First-principles data

ZnGaGeN3 (space group P21, no. 4) by HISS -> computed bandgap energy E_g from HISS 3.80 eV, computed HISS minimum direct gap minus fundamental gap 0.00 eV; vs experiment: ZnGaGeN3 (alloy, P63mc): band gap = 3.03 eV (diffuse reflectance)